Simulation summary

## rock-salt RbH (Fm-3m)
PBE+D4 results
calculated bandgap energy: 2.91 eV
expt.: optical gap 4.91 eV (at an unstated temperature, by optical transmission)

## InN, slab model of the (110) surface, about 8 Å thick
hybrid DFT (HSE06) results
remark: doubtful: this k-mesh is coarse for a metal
work function Φ: 4.77 eV

## BiSbSe2Te (R3m)
DFT (LDA) results
volume per atom: 28.2 Å3/atom

## Si3C2Ge (#119), Ga substitutional on Si (GaSi) (next to 4 C), 1 in 15
DFT (PBE) results
substitutional energy: -0.08 eV

## Sn2SeTe (#166), (11-20)-oriented surface, 4.3 Å film
SevenNet-0 (machine-learned potential) results
surface energy γ: 0.12 J/m2

## B1 CaO, (001)-oriented surface, 19.4 Å film
DFT (PBE) results
mean NN distance: 2.395 angstrom
slab thickness between the outermost nuclei: 16.88 angstrom
shortest interatomic distance: 2.367 angstrom

## Fe2Ta (#194), Nb substitutional on Ta (NbTa), 1 in 12
DFT (r2SCAN) results
electronic DOS in a window of about ±0.4 eV centered on the Fermi energy: 0.905 states/eV per atom
spin polarization around the Fermi energy: 19.43 %
total spin magnetic moment of the cell: 48.85 μ_B
maximum site-projected spin moment: 2.433 μ_B

## MgB2Si2 (#14), neutral missing Mg atom (VMg), 30-atom cell, from the pure elements
DFT (PBE) results
remark: doubtful: it includes the strain energy of another functional's geometry
ΔE_f: 1.96 eV

## Ge2Si5 (#12), neutral missing Ge atom (VGe) (next to 1 Ge and 3 Si), 42-atom cell, Si-rich
DFT (PBEsol) results
ΔE_f: 3.14 eV

## β-Ga2O3
DFT (PBE) results
enthalpy of formation: -1.84 eV/atom
expt.: formation enthalpy -1080 kJ/mol

## AlSb (F-43m), (110) surface, 4.4 Å film
RPBE results
calculated bandgap energy: 1.48 eV
expt.: bulk AlSb (zincblende, F-43m): band gap 1.63 eV

## Ni5CoFeMn (#123), Cr substitutional on Mn (CrMn), 1 in 4
DFT (PBEsol) results
electronic DOS in a window of about ±0.4 eV centered on the Fermi energy: 0.989 states/eV per atom
spin polarization around the Fermi energy: -6.90 %
total spin magnetic moment of the cell: 37.56 μ_B
maximum site-projected spin moment: 3.113 μ_B

## Bi2Sb2Se3STe2 (#6), nanosheet, 1 layer
HSE06+D3(BJ) results
remark: doubtful
conduction band minimum below the vacuum level: 4.55 eV

## GaAu (#62), (010)-oriented surface, 3.7 Å film
DFT (PBE) results
work function Φ: 4.55 eV

## NbTaO5 (#11)
DFT (PBE) results
calculated min. direct gap: 2.769 eV

## GaInCdO4 (#74), neutral Cd antisite on the In site (CdIn), 28-atom cell, from the pure elements
DFT (PBE) results
ΔE_f: 2.81 eV

## VTaO5 (#31), (100)-oriented surface, 5.6 Å film
DFT (PBE) results
conduction band minimum below the vacuum level: 4.80 eV

## FePd (R-3m), (11-20) surface, 6.8 Å film
PET-OMat-S (machine-learned potential) results
surface energy γ: 1.74 J/m2

## ZnAg3 (Cmmm), neutral N interstitial, 32-atom cell, Zn-rich
DFT (PBE) results
ΔE_f: 2.15 eV

## Sn2ZrBa3O9 (#164)
DFT (PBEsol) results
ρ_calc: 6.899 g/cc
mean NN distance: 2.235 angstrom
unit-cell edge length a: 5.855 angstrom
c: 7.172 angstrom
mean Sn–neighbor distance (6 nearest neighbors): 2.066 angstrom
mean Zr–neighbor distance (6 nearest neighbors): 2.078 angstrom

## InAl2Sb3 (P3m1)
DFT (PBE) results
volume per atom: 32.2 Å3/atom

## Si2GeSn (#156), (11-20)-oriented surface, 4.1 Å film, hydrogen-capped
SevenNet-l3i5 (machine-learned potential) results
surface formation energy with respect to the bulk and H2 molecules: 0.300 J/m2

## hexagonal delafossite CuScO2, (11-20)-oriented surface, 6.4 Å film
DFT (PBEsol) results
conduction band minimum below the vacuum level: 2.09 eV

## YLuAl2O6 (R32)
SCAN results
m_h* (harmonic average over directions): 0.901 mₑ